vdW-DF-cx gives BaBiSb (P2$_1$/m) a density of 7.44 g/cm³, an energy above competing phases of -3 meV/atom and a states at Fermi level of 0.17 per eV per atom.

r²SCAN predicts that ordered Mg$_{0.25}$Hg$_{0.5}$Cd$_{0.25}$Se (I$\bar{4}$2m) has an electron-phonon coupling λ with 0.1 holes per atom in r2SCAN of 0.30, a logarithmic mean energy of the phonons that couple with 0.1 holes per atom in r2SCAN of 5.6 meV, a superconducting temperature by anisotropic theory with 0.1 holes per atom in r2SCAN of 0.0 K and a superconducting temperature with 0.1 holes per atom in r2SCAN of 0.0 K.

HSE06 gives La$_2$O$_2$Te (I4/mmm) (temperature: 300) a lattice thermal conductivity along c at 300 K by the Boltzmann equation in HSE06 of 3.95 W/(m K).

r²SCAN predicts that VMnCo$_4$Si$_2$ (R$\bar{3}$m) has a formation energy of -0.49 eV per atom.

r2SCAN, harmonic predicts that B$_4$C (Cm) has a lowest optical phonon at Γ (negative if imaginary) by r2SCAN of 390 cm⁻¹, a highest phonon at Γ without the LO shift by r2SCAN of 1620 cm⁻¹, a lowest phonon among the waves that double the cell (negative if imaginary) by r2SCAN of 260 cm⁻¹, a most imaginary phonon (negative, or 0 if there is none) by r2SCAN of 0 cm⁻¹, a top of the phonon spectrum by r2SCAN of 1651 cm⁻¹ and a mean phonon frequency by r2SCAN of 751 cm⁻¹. In experiments on B4C (alloy, R-3m), the highest zone-centre phonon is 1590 cm⁻¹ (infrared spectroscopy).

r²SCAN gives a (010)-oriented surface of Mn$_5$Fe$_5$Si$_6$ (Amm2) a work function of 4.89 eV.

an independent-particle absorption spectrum (r2SCAN, shifted to HSE06's gap) predicts that Sr(N3)2 (Fddd) has a computed height of the onset of absorption above the band gap of 0.38 eV, a birefringence at 589 nm of 0.670 and a refractive index at 589 nm of 1.91.

r²SCAN gives Pd$_5$CdAs (P4/mmm) a volume of 16.2 Å³ per atom.

r²SCAN predicts that MgCuZn (Imma) has a computed band gap of 0.00 eV.

r²SCAN predicts that CuAl$_2$Se$_3$I (P1) (temperature: 300) has a lattice thermal conductivity along c at 300 K by the Boltzmann equation in r2SCAN of 1.61 W/(m K).

HSE06 predicts that CaGeO3 (I41/a) has a magnetic moment of 0.00 μB per atom.

phonons alone in r2SCAN, at 300 K gives Y$_4$ThAs$_5$ (Immm) a mean free path of electrons at 300 K in r2SCAN of 15.5 nm.

r2SCAN, for the best-conducting or the mean polarisation gives Ni$_3$Bi$_2$S$_2$ (C2/m) (remark: above a zero of ε1 at 1.60 eV that is too damped to count) an energy of the lowest plasmon for the best-conducting or the mean polarisation of 19.20 eV.

r²SCAN predicts that a (110)-oriented surface of Sc$_4$Pd$_3$Cu (P4/mmm) has a surface energy of 1.32 J/m².

r²SCAN predicts that FePd$_8$ (I4/mmm) has a magnetic moment of 0.70 μB per atom.

the Boltzmann equation for a metal (r2SCAN, scaled by Ziman's formula, with PBEsol's spin-orbit correction) predicts that Ta$_3$Al$_2$C (P4$_1$32) has a phonon-limited resistivity at 77 K by Ziman's formula in r2SCAN, with any correction for spin-orbit coupling of 13.78 μΩ cm.